PET-OMat-S (machine-learned potential) gives B<sub>2</sub>NP (R3m, rhombohedral) a volume of 8.8 Å³/atom. PBE+D3 predicts that B1 LaP ([110], [001] shear strain component = +1.2%) (remark: doubtful) has a density of states within about 0.2 eV of the Fermi level of 0.095 states/eV per atom. PBE predicts that Pb<sub>2</sub>SnTiO<sub>6</sub> (P4mm, tetragonal) has an elastic Debye temperature of 268.1 K. r²SCAN+rVV10 gives Cd<sub>3</sub>Ga<sub>2</sub>SnO<sub>8</sub> (Cm, monoclinic) (+2.4% (001) biaxial strain, out-of-plane dimension fixed) (remark: doubtful) a hole mass (harmonic mean over directions) of 2.058 m_e. MS2 gives Au<sub>2</sub>GaSb (Pmn2<sub>1</sub>, orthorhombic) (remark: doubtful: it includes the strain energy of another functional's geometry) a formation energy of -0.10 eV/atom. PBE gives Cd<sub>3</sub>HgS<sub>3</sub>Se (P3m1, trigonal) a lattice constant a of 4.257 Å, a lattice constant c of 13.89 Å, a density of 5.433 g/cm³, a mean distance to the nearest neighbour of 2.593 Å, a shortest distance from Se to its first shell of neighbours of 2.669 Å and a longest distance from Se to its first shell of neighbours of 2.695 Å. SevenNet-0 (machine-learned potential) gives AuPb<sub>2</sub>Si<sub>2</sub> (Aea2, orthorhombic) a lowest optical phonon at the zone centre (negative if imaginary) of 24.56 cm⁻¹. vdW-DF-C09 predicts that ordered CdS<sub>0.8</sub>Se<sub>0.2</sub> (R3m, rhombohedral) (pressurized to 6 GPa) has a hole mass (harmonic mean over directions) of 0.342 m_e. PBE+D3 predicts that zinc-blende ZnS has a volume of 19.4 Å³/atom. Experiment gives it a volume of 19.84 Å³/atom (diffraction). PET-OMat-S (machine-learned potential) predicts that HfZr2O6 (C2) (remark: without LO-TO splitting) has a highest zone-center phonon of 929 cm-1. MACE-MPA-0 (machine-learned potential) gives TiCrCSi (R3m) (-4.5% uniaxial strain along [0001]) an energy relative to the unstrained cell of 18.14 meV/atom and a uniaxial stress, positive in tension of -9.977 GPa. PBEsol predicts that rock-salt LaAs (Fm-3m, cubic) has a volume of 28.5 Å³/atom. When it is measured, the volume is 28.72 Å³/atom (diffraction).